TaNbC2 (R-3m) by PBE -> mean atomic volume 11.3 Å³/atom
chalcopyrite silver gallium selenide(110), 8.4 Å thick film by r²SCAN -> ionization potential 5.93 eV
FeCo5 (P-6m2), (11-20) surface, 4.9 Å film by PBEsol -> total magnetic moment per atom 1.91 μB/atom
Hf2Si (dihafnium silicide) (I4/mcm, tetragonal), neutral point defect Vac_Hf, supercell of 24 atoms by LDA -> electronic DOS in a window of about ±0.4 eV centered on the Fermi energy 0.668 states/eV per atom
beta-gallium oxide(100) (C2/m, monoclinic), 6.1 Å thick film by HSE06@PBE -> computed E_gap 3.69 eV; vs experiment: bulk Ga2O3 (β, C2/m): optical gap = 4.7 eV (single crystal, (100) face, UV transmission)
GeSiN2O (Cm, monoclinic) by LDA -> mean nearest-neighbour (NN) distance of germanium for a coordination number of 4 1.802 angstrom
TiNbCN(11-20) (R3m, rhombohedral), 6.1 Å thick film by PBEsol -> electronic DOS in a window of about ±0.2 eV centered on the Fermi energy 0.428 states/eV per atom
w-BN (P63mc), (11-20) surface, 12.7 Å film by PBEsol -> average nearest-neighbor distance 1.521 angstrom, film thickness t from the outermost nuclear positions 11.36 angstrom, minimum nearest-neighbour distance 1.414 angstrom
Al (aluminum), (110)-oriented slab, around 10 angstroms thick, outermost aluminum swapped out for cobalt by PBEsol -> average nearest-neighbor distance 2.389 angstrom, thickness between the outermost atoms 7.382 angstrom, nearest-neighbor distance between a substituted site and the rest of the film 2.235 angstrom
MgGeSi2O6 (R3, rhombohedral) by LDA -> enthalpy of formation -2.62 eV atom⁻¹
alpha-cesium chloride(110), 14.1 Å thick film by LDA -> surface energy γ 0.24 J m⁻²
CaCdBr4 (C2/m, monoclinic) by HSEsol -> computed direct band gap 4.144 eV
Sr2H3I (P-3m1, trigonal), neutral point defect Vac_H (12-fold site), 24-atom supercell, referenced to the pure elements by r2SCAN+D3(BJ) (remark: doubtful: it includes the strain energy of another functional's geometry) -> energy of formation 1.09 eV
ordered Ga0.2Al0.8P(100) (Imm2, orthorhombic), 5.8 Å thick film by HSE06@PBE -> ionization potential 6.03 eV
AlCu(11-20) (P-6m2, hexagonal), 13.8 Å thick film by PBEsol -> average nearest-neighbor distance 2.499 angstrom, film thickness t from the outermost nuclear positions 12.56 angstrom, minimum nearest-neighbour distance 2.432 angstrom
PbSiGe2 (P-4m2, tetragonal), point defect B_Si, sublattice concentration 1/8 by PBEsol -> electronic DOS in a window of about ±0.4 eV centered on the Fermi energy 0.182 states/eV per atom
Ti5CN4 (C2/m), neutral C-on-N antisite (site 2 of 2), 30-atom cell, from the pure elements by LDA (remark: doubtful: it includes the strain energy of another functional's geometry) -> energy of formation 2.38 eV
ordered BaSn0.5Ge2.5 (Amm2, orthorhombic) by PET-OMAD-S (machine-learned potential) -> K_0 36 GPa
Ag4AuCuSn6 (R-3, rhombohedral) by PET-OMAD-S (machine-learned potential) -> K_0 73 GPa
RhCo(10-11) (R-3m, rhombohedral), 4.5 Å thick film by r²SCAN -> total magnetic moment per atom 1.46 μB/atom
ZrRe2 (P63/mmc), neutral Zr vacancy, 36-atom cell by r²SCAN (remark: doubtful: the average over energy may be far from the value at the Fermi level itself, and can even change the other way) -> electronic DOS in a window of about ±0.4 eV centered on the Fermi energy 0.787 states/eV per atom
Li3Ga2(0001) (R-3m, rhombohedral), 13.8 Å thick film by r²SCAN -> WF 4.41 eV
hcp silver(0001) (P63/mmc, hexagonal), 7.1 Å thick film by r²SCAN -> WF 4.49 eV; vs experiment: Ag (fcc, Fm-3m): work function = 4.3 eV
AuCuSb (Pmm2, orthorhombic), neutral point defect Au_Cu (12-fold site), 24-atom supercell, referenced to the pure elements by SevenNet-l3i5 (machine-learned potential) (remark: doubtful: it relaxed to a cell whose proportions differ from the given one's by over 8%) -> energy of formation 0.07 eV
SrMg (Cmmm, orthorhombic) by PBE+D3(BJ) -> electronic DOS in a window of about ±0.4 eV centered on the Fermi energy 0.898 states/eV per atom
hexagonal-diamond germanium(10-10) (P63/mmc, hexagonal), hydrogen-terminated film, 6.9 Å thick by PBEsol -> E_surf with the bulk solid and H2 molecules as reference states 0.325 J m⁻²
3R-MoSSe (R3m), sheet, 2 layers by HSE06 (remark: doubtful) -> E_vac − E_CBM 3.65 eV
Hf2ZrCN2 (I4mm, tetragonal) by SevenNet-0 (machine-learned potential) -> G_Hill 115.5 GPa, Young's modulus (Voigt–Reuss–Hill average) 298.4 GPa, c11 388.2 GPa, c12 201.3 GPa, c13 126.0 GPa, c33 469.6 GPa
ordered In0.75Al0.25P(11-20) (P3m1, trigonal), 4.1 Å thick film by PBEsol -> computed direct band gap 2.042 eV; vs experiment: In0.75Al0.25P (alloy, P63mc): band gap = 2.05 eV (nanostructure, 300 K, cathodoluminescence)
MgHgZnTe3(11-20) (P3m1, trigonal), 9.0 Å thick film by r²SCAN -> computed direct band gap 1.767 eV
SiO2 (silica), (0001)-oriented slab, ca. 13 Å thick by HSE06@PBE -> ionization potential 9.76 eV
ScGeSbTe4, neutral point defect Te_Sb in a sheet, supercell of 28 atoms by vdW-DF -> computed energy separation between the highest filled and lowest empty states 0.000 eV